Crystal & Space group & System & expt. & Functional & Remark & Result \\
\hline
cubic LaGaO$_{3}$ & - & - & LaGaO3 (Pnma): band gap 4.4 eV & HSE06 & - & theoretical E$_{g}$ 4.74 eV \\
AgI & F-43m & - & - & r2SCAN & - & net magnetic moment μ 0.00 Bohr magnetons per atom \\
arsenopyrite-type RuSbTe & - & - & density 8.87 g/cm³ (arsenopyrite type, 298 K, X-ray density) & r2SCAN & - & ρ$_{calc}$ 8.70 g/cm^3; formation energy with respect to competing phases 18 meV atom⁻¹; cohesive energy per atom 4.06 eV atom⁻¹ \\
Dy5Pb3N & P63/mcm & (0001) surface & - & r2SCAN+rVV10 & - & E$_{surf}$ 1.23 J m⁻² \\
orthorhombic BiFeO$_{3}$ & - & - & BiFeO3 (R3c): saturation magnetisation 0.0146 T (nanostructure, 300 K, weak ferromagnetism, nanocrystalline film, from hysteresis loop); BiFeO3 (R3c): ordered moment 3.9 μB (for Fe, give or take 0.2, including the spin that spreads onto neighbouring oxygen, at 5 K, by inelastic neutron scattering, on a single crystal) & r2SCAN+U & - & site magnetic moment (max.) 3.95 Bohr magnetons; μ$_{0M}$ 0.00 T; energy of the lowest non-ferromagnetic order relative to the ferromagnetic state -197 meV per magnetic atom \\
B$_{4}$C & Cm & element: C & - & r2SCAN, with a core hole & - & average C 1s binding energy (core-hole method) 282.44 eV; range of C 1s core-level binding energies across sites 2.16 eV \\
Ti$_{4}$Ta$_{2}$C$_{5}$ & C2/m & - & - & r2SCAN & - & shear modulus 171 GPa; tensile modulus 411 GPa \\
Ti3Te4 & P63/m & - & - & r2SCAN & - & enthalpy of formation -0.86 eV atom⁻¹ \\
NaMgRhH$_{6}$ & P-31c & - & - & r2SCAN & - & enthalpy of formation -0.35 eV atom⁻¹ \\
osbornite (TiN) & - & - & - & derived from r2SCAN and from the RPA on formation and cohesion (on r2SCAN's orbitals) & - & RPA–DFT formation energy discrepancy 0.183 eV atom⁻¹ \\
RbCu$_{2}$I$_{3}$ & Cmcm & (110) surface plane & - & r2SCAN+rVV10 & - & E$_{surf}$ 0.19 J m⁻² \\
Ca$_{2}$TaMoO$_{6}$ & P2$_{1}$/c & - & - & r2SCAN+U & - & site magnetic moment (max.) 1.70 Bohr magnetons; μ$_{0M}$ 0.00 T; energy of the lowest non-ferromagnetic order relative to the ferromagnetic state -14.1 meV per magnetic atom \\
Fe$_{2}$CoAl$_{4}$ & I4/mmm & - & - & r2SCAN & - & site magnetic moment (max.) 1.87 Bohr magnetons; μ$_{0M}$ 0.27 T; absolute value of the spin polarization at E$_{F}$ 5 % \\
Heusler Ni$_{2}$TiIn & - & (110) surface plane, no spin & - & r2SCAN & - & electron work function 4.40 eV \\
Bi$_{2}$CoMnO$_{6}$ & C2/c & - & - & r2SCAN+U & - & site magnetic moment (max.) 2.75 Bohr magnetons; μ$_{0M}$ 0.59 T; energy of the lowest non-ferromagnetic order relative to the ferromagnetic state 7 meV per magnetic atom \\
LaAu$_{2}$ & P6/mmm & - & - & r2SCAN & - & enthalpy of formation -0.89 eV atom⁻¹ \\
LiAg$_{4}$F$_{5}$ & I4 & - & - & r2SCAN & - & V/N 12.8 Å3/atom \\
FeVO4 & Cmcm & - & FeVO4 (P2/c): bulk modulus 174 GPa (high-pressure powder XRD) & r2SCAN & - & compression modulus 100 GPa \\
Pb$_{6}$S$_{5}$ & C2/m & - & - & r2SCAN+rVV10 & - & V/N 27.3 Å3/atom \\
Tb$_{5}$ThAs$_{6}$ & C2/m & - & - & r2SCAN+rVV10 & - & enthalpy of formation -1.82 eV atom⁻¹ \\
TaNb2C2 & R-3m & - & - & r2SCAN & - & net magnetic moment μ 0.00 Bohr magnetons per atom \\
NiBe4Al & F-43m & - & - & r2SCAN & - & enthalpy of formation -0.31 eV atom⁻¹ \\
half-Heusler LiMgSb & F-43m & (110) surface & - & r2SCAN+rVV10 & - & ionization potential 4.63 eV \\
zinc-blende GaAs & F-43m & - & - & DD-r2SCANH with spin-orbit coupling & - & difference between the lowest direct and fundamental band gaps (E$_{dir}$ − E$_{g}$) in DD-r2SCANH 0.00 eV \\
Zn2TeS & I-42d & (001) surface & - & r2SCAN & - & E$_{surf}$ 0.53 J m⁻² \\
Ba2Ta5O9 & P4/mmm & - & - & r2SCAN & - & shear modulus 127 GPa; tensile modulus 316 GPa \\
MgAs2 & Pna21 & (011) surface & - & r2SCAN & may be polar & E$_{surf}$ 0.63 J m⁻² \\
MnTl3 & P42/mnm & (102) surface & - & r2SCAN & - & E$_{surf}$ 0.52 J m⁻² \\
Cu$_{4}$ZrSe$_{4}$ & I-42m & - & - & HSE06 & - & theoretical E$_{g}$ 2.52 eV \\
FeCo$_{3}$B$_{4}$ & Pm & - & - & r2SCAN & - & enthalpy of formation -0.26 eV atom⁻¹ \\
NaBa$_{4}$B$_{3}$N$_{6}$ & Im-3m & - & - & r2SCAN & - & enthalpy of formation -1.18 eV atom⁻¹ \\
Sm$_{4}$InSe$_{2}$ & Cmcm & - & - & r2SCAN+rVV10 & 4f moments left out; the magnetic order is undecided & site magnetic moment (max.) 0.08 Bohr magnetons; μ$_{0M}$ 0.05 T; absolute value of the spin polarization at E$_{F}$ 12 % \\